Computed values

orthorhombic Pt2NiCuAl6 in #38
functional: DFT (LDA)
theoretical E_gap: 0.00 eV

trigonal TiPtSe2Te2 in #164
functional: vdW-DF-cx
near-Fermi-level density of states (DOS, window half-width ≈ 0.2 eV): 0.313 states/eV per atom

trigonal W2SnS6 in #156, -3% (0001) biaxial strain
functional: rev-vdW-DF2
near-Fermi-level density of states (DOS, window half-width ≈ 0.2 eV): 0.177 states/eV per atom
ΔE vs. the undeformed cell: 25.55 meV per atom
average in-plane stress (tensile positive): -6.994 GPa

LiNbO3-type ZnGeO3 in R3c, -2.4% biaxial strain in the (11-20) plane
functional: DFT (LDA)
optical transition energy (median): 9.528 eV
ΔE vs. the undeformed cell: 14.76 meV per atom
average in-plane stress (tensile positive): -10.48 GPa

tetragonal Al3B2Sb5 in #119, -1.5% (001) biaxial strain
functional: DFT-r2SCAN
cell volume per atom: 24.2 Å^3/atom

orthorhombic Ti2N2O in #36
functional: PBEsol+U
CBM effective mass: 1.00 m0

antiperovskite Ba3SnO, +2.4% (110) biaxial strain
functional: MACE-MPA-0 (machine-learned potential)
ΔE vs. the undeformed cell: 8.961 meV per atom
average in-plane stress (tensile positive): 1.728 GPa

tetragonal Ag3CuS2 in #88, -0.8% (001) biaxial strain
functional: SevenNet-0 (machine-learned potential)
ΔE vs. the undeformed cell: 0.292 meV per atom
average in-plane stress (tensile positive): -0.279 GPa

Rb3AlF6 in I4/m
functional: DFT-HSE06
CBM effective mass: 0.50 m0

Ba3IrO6 in C2/m, +2.4% biaxial strain in the (010) plane
functional: DFT-HSE06
theoretical E_gap: 1.67 eV

Heusler Co2FeGa
functional: HSEsol
total magnetic moment per atom: 1.37 μ_B/atom
observed: saturation moment per atom = 1.292 μB

HfZrSbP in P-6m2, on the lattice of HfZrAsP
functional: DFT-r2SCAN
near-Fermi-level density of states (DOS, window half-width ≈ 0.2 eV): 0.208 states/eV per atom
G_VRH: 92.51 GPa
isotropic Young's modulus in the Voigt–Reuss–Hill (VRH) scheme: 236.6 GPa
elastic modulus C11: 250.5 GPa
elastic modulus C12: 122.4 GPa
elastic modulus C13: 146.4 GPa

tetragonal Ni2CuSn in #123
functional: PET-OMat-S (machine-learned potential)
G_VRH: 56.89 GPa
isotropic Young's modulus in the Voigt–Reuss–Hill (VRH) scheme: 151.2 GPa
energy relative to the Fm-3m phase: 12.49 meV per atom
Voigt-Reuss-Hill Poisson ratio ν_VRH: 0.328
longitudinal sound speed in the polycrystalline material: 4.885 km s⁻¹
polycrystalline shear wave velocity: 2.469 km s⁻¹

orthorhombic CS2 (carbon disulfide) in #64, +4.5% (010) biaxial strain, out-of-plane dimension fixed
functional: r²SCAN+D3(BJ)
ΔE vs. the undeformed cell: 3.706 meV per atom
average in-plane stress (tensile positive): 0.441 GPa

LuTi3C3 in Cc
functional: DFT-PBEsol
formation energy per atom: -0.58 eV per atom

orthorhombic AuCuS in #63
functional: DFT-PBEsol
bulk modulus B_0: 69 GPa

L12 FePt3 in #221, at a pressure of 2.5 GPa
functional: MEAM (force field)
remark: not the ground state
cell volume per atom: 14.1 Å^3/atom
observed: FePt3 (Pm-3m) at ambient pressure: volume = 14.42 Å³/atom (diffraction)

MgPbSSe in R3m, -2.4% uniaxial strain along [0001]
functional: HSE06@PBE
theoretical min. direct gap: 1.522 eV

triclinic C10H8Br2F2Sb2Pt in #2, +1% (100) biaxial strain
functional: r²SCAN+D3(BJ)
cell volume per atom: 13.7 Å^3/atom

rhombohedral SrBiFeNbO6 in #146, -1.5% (0001) biaxial strain
functional: DFT-HSE06
total magnetic moment per atom: 0.40 μ_B/atom

monoclinic CsY5S8 in #12, -2.4% (001) biaxial strain
functional: DFT-r2SCAN
ΔE vs. the undeformed cell: 10.94 meV per atom
average in-plane stress (tensile positive): -2.663 GPa

monoclinic HgAlInSe2Te2 in #5
functional: PBE0
theoretical min. direct gap: 2.234 eV

tetragonal Ca2FeO3Br in #129
functional: PBEsol+SOC
remark: not the ground state
total magnetic moment per atom: 0.61 μ_B/atom

tetragonal TiHg in #129
functional: DFT-r2SCAN
total magnetic moment per atom: 0.26 μ_B/atom

trigonal Li3YAs2 in #164
functional: SevenNet-l3i5 (machine-learned potential)
formation energy per atom: -1.00 eV per atom

trigonal CaHfN2O8 in #147
functional: DFT-HSE06
cell volume per atom: 11.0 Å^3/atom

PtSe2 in R-3m
functional: rev-vdW-DF2
elastic modulus C33: 33.26 GPa
elastic modulus C44: 6.44 GPa
Voigt-Reuss-Hill Poisson ratio ν_VRH: 0.296

trigonal VTaCTe2 in #156
functional: HSE06+D3(BJ)
lowest zone-center optical phonon frequency (negative if imaginary): 89.08 1/cm

orthorhombic In4BiAs2Sb in #21, P-4m2 ordering
functional: DFT-r2SCAN
cell volume per atom: 32.6 Å^3/atom

Cd6Ag2Ga in P-3m1
functional: SOGGA
formation energy per atom: 0.04 eV per atom

B2Al2NP3 in P3m1, -1% uniaxial strain along [11-20]
functional: PET-OMat-S (machine-learned potential)
cell volume per atom: 13.5 Å^3/atom

AgZnTaO4 in I-4
functional: DFT-PBEsol
CBM effective mass: 0.51 m0